Simulation summary

compound & symmetry & experimental value & method & atomic volume [Å^3/atom] \\
\hline
ScOsH5 & Cmcm & - & DFT (r2SCAN) & 7.7 \\
orthorhombic Y$_{11}$Fe$_4$Ga$_9$ intermetallic & Cmmm & - & DFT (r2SCAN) & 21.4 \\
orthorhombic nickel copper germanide (Ni$_3$Cu$_2$Ge) & Cmmm & - & DFT (r2SCAN) & 11.2 \\
orthorhombic lanthanum nickel germanide (La$_3$Ni$_2$Ge$_2$) & Immm & - & DFT (r2SCAN) & 23.7 \\
trigonal potassium silver nickel chloride (K$_3$AgNi$_2$Cl$_9$) & P$\bar{3}$m1 & - & r2SCAN+U & 23.6 \\
tetragonal Ta$_5$NbMo$_4$ intermetallic & P4/mmm & - & DFT (r2SCAN) & 16.9 \\
orthorhombic Y$_6$MgRu$_2$ intermetallic & Immm & - & DFT (r2SCAN) & 26.6 \\
CaMgZn & Cmcm & - & DFT (r2SCAN) & 24.5 \\
rhombohedral rubidium yttrium plutonium telluride (Rb$_3$Y$_3$PuTe$_8$) & R$\bar{3}$m & - & r2SCAN+rVV10 & 38.9 \\
rhombohedral rubidium calcium cerium selenide (Rb$_3$CaCe$_3$Se$_8$) & R$\bar{3}$m & - & r2SCAN+rVV10 & 33.3 \\
monoclinic potassium strontium manganese chloride (KSrMnCl$_5$) & C2/c & - & r2SCAN+U+rVV10 & 31.1 \\
monoclinic C$_{13}$H$_{16}$O$_3$Si & Cc & - & r2SCAN+rVV10 & 9.2 \\
ErCuAs2 & P4/nmm & volume 18.30 Å³/atom (293 K, diffraction) & DFT (r2SCAN) & 18.2 \\
Rb2KPa3S8 & R3m & - & r2SCAN+rVV10 & 32.6 \\
monoclinic rubidium silver protactinium telluride (RbAgPaTe$_3$) & P2$_1$/m & - & r2SCAN+rVV10 & 35.8 \\
triclinic C$_7$H$_7$Cl$_2$CuN$_7$ & P$\bar{1}$ & volume 12.40 Å³/atom (173 K, diffraction) & r2SCAN+rVV10 & 11.7 \\
monoclinic SnPuK$_{2}$Br$_{8}$ & P2/m, no. 10 & - & r2SCAN+U & 37.8 \\
orthorhombic barium strontium bismuth oxide (Ba$_2$SrBiO$_5$) & Cmc2$_1$ & - & DFT (r2SCAN) & 18.2 \\
trigonal cesium barium yttrium chloride (CsBaYCl$_6$) & P$\bar{3}$1c & - & r2SCAN+rVV10 & 37.5 \\
orthorhombic silver bismuth gallium sulfide (Ag$_2$BiGaS$_4$) & Pmn2$_1$ & - & DFT (r2SCAN) & 24.0 \\
monoclinic PdPt$_3$Cu$_6$ intermetallic & P2$_1$/m & - & DFT (r2SCAN) & 13.1 \\
rhombohedral sodium lithium lanthanum bromide (NaLi$_2$LaBr$_6$) & R3 & - & r2SCAN+rVV10 & 28.1 \\
monoclinic Mg$_3$Si$_4$O$_{10}$(O$_2$) & Cc & - & r2SCAN+rVV10 & 12.0 \\
monoclinic yttrium ruthenium silicide (Y$_3$RuSi$_3$) & C2/m & - & DFT (r2SCAN) & 20.3 \\
monoclinic Zr$_3$Pt$_2$Ga$_4$ intermetallic & C2/m & - & DFT (r2SCAN) & 17.4 \\
C11H12O4 & P-1 & - & r2SCAN+rVV10 & 8.7 \\
cubic calcium lanthanum nitride (CaLa$_3$N$_4$) & Pm$\bar{3}$m & - & DFT (r2SCAN) & 17.7 \\
La2HgS4 & C2/m & - & r2SCAN+rVV10 & 28.3 \\
tetragonal sodium magnesium bismuth arsenide (Na$_2$Mg$_2$BiAs) & P4mm & - & r2SCAN+rVV10 & 25.5 \\
Cs4ZnO3 & P21/c & - & r2SCAN+rVV10 & 25.5 \\
trigonal Mo$_2$Te$_3$S & P3m1 & - & r2SCAN+rVV10 & 23.5 \\
YScAu & Pnma & - & DFT (r2SCAN) & 23.8 \\